DFT results

Compound & Symmetry & System & experiment & Functional & Remark & Result \\
\hline
matlockite-type PbBrF & - & - & a = 4.19, c = 7.61 Å (E0_1 type) & B3LYP & it relaxed far from the starting structure & cell parameter a 4.147 angstrom; lattice parameter c 12.944 angstrom \\
zinc-blende GaP & - & - & C44 = 70.28 GPa (single crystal, 300 K) & r2SCAN0 & - & second-order elastic constant C33 152 GPa; second-order elastic constant C44 77.5 GPa; second-order elastic constant C66 77.5 GPa \\
Ba2SmInTe5 & Cmc21 & - & volume = 35.76 Å³/atom (153 K, diffraction) & DFT (PBE) & - & volume per atom 37.7 Å^3/atom \\
zircon-type YbVO4 & - & - & a = 7.043, c = 6.248 Å (zircon) & optB88-vdW & - & cell parameter a 7.094 angstrom; lattice parameter c 6.281 angstrom \\
IrSi3 & P63mc & - & - & revPBE & - & magnetic moment per atom 0.00 Bohr magnetons per atom \\
LiNiPO4 & Pnma & - & - & LAK & in its own antiferromagnetic order & magnetic moment per atom 0.00 Bohr magnetons per atom \\
DyAs & Fm-3m & - & a = 5.794 Å (NaCl type) & BLYP & - & cell parameter a 5.910 angstrom \\
antifluorite Mg2Sn & - & - & C44 = 36.6 GPa (300 K) & AM05 & - & second-order elastic constant C33 76.4 GPa; second-order elastic constant C44 33.0 GPa; second-order elastic constant C66 33.0 GPa \\
kagome CsTi3Bi5 & - & - & - & DFT (PBEsol) & - & volume per atom 29.9 Å^3/atom \\
claudetite (As2O3) & - & lattice parameters and atomic positions from r2SCAN+rVV10 & band gap = 4.0 eV (monoclinic) & CAM-B3LYP & - & theoretical band gap 8.10 eV \\
A-type La2O3 & - & - & La2O3 (Ia-3): volume = 18.62 Å³/atom (diffraction) & AM05 & - & volume per atom 16.0 Å^3/atom \\
smithsonite (ZnCO3) & R-3c & - & - & vdW-DF2 & - & theoretical minimum direct energy gap 4.28 eV \\